Calculated properties

Calculations on BeCdSSe [R3m] with DFT-HSE06 yield a V/N of 21 Å^3/atom.
With DFT-r2SCAN, we obtain for CuYAs [P6<sub>3</sub>/mmc] a V/N of 19 Å^3/atom.
With HISS, we obtain for Ir3Rh [P4/mmm] a V/N of 14 Å^3/atom.
Calculations on cubic Laves phase Pt<sub>2</sub>Na with HISS yield a V/N of 18 Å^3/atom. When it is measured, the volume is 17.45 Å³/atom (diffraction).
With DFT-HSE06, we obtain for Zr2GaC [P63/mmc] a V/N of 17 Å^3/atom.
Calculations on ZnCu<sub>2</sub>I<sub>4</sub> [P-42m] with r²SCAN+SOC yield a V/N of 31 Å^3/atom.
Calculations on Ta<sub>3</sub>C<sub>2</sub> [R-3c] with DFT-HSE06 yield a V/N of 13 Å^3/atom.
With vdW-DF-cx, we obtain for rutile VO2 [P42/mnm] a V/N of 10 Å^3/atom. As measured, it has a volume of 9.77 Å³/atom (diffraction).
Calculations on Ga<sub>2</sub>Ni<sub>2</sub>YMg [P-3m1] with PET-OMat-S (machine-learned potential) yield a V/N of 17 Å^3/atom.
Calculations on BaHAt [P4/nmm] with optB88-vdW yield a V/N of 31 Å^3/atom.
Calculations on C15 Al<sub>2</sub>Ca with PET-MAD-S 1.6 (machine-learned potential) yield a V/N of 21 Å^3/atom. Experimentally, it has a volume of 21.49 Å³/atom (diffraction).
With DFT-r2SCAN, we obtain for ZnAg<sub>2</sub>SiTe<sub>4</sub> [I-42m] a V/N of 30 Å^3/atom.
With PET-OMat-S (machine-learned potential), we obtain for PdFeRe [P3m1] (remark: not the ground state) a V/N of 14 Å^3/atom.
Calculations on La2AsS [P4/mmm] with DFT-r2SCAN yield a V/N of 28 Å^3/atom.
Calculations on AuAgRb<sub>2</sub>Se<sub>2</sub> [P-6m2] with r²SCAN+D3(BJ) yield a V/N of 29 Å^3/atom.
Calculations on AuTaHf [P4/nmm] with HSE12 yield a V/N of 19 Å^3/atom.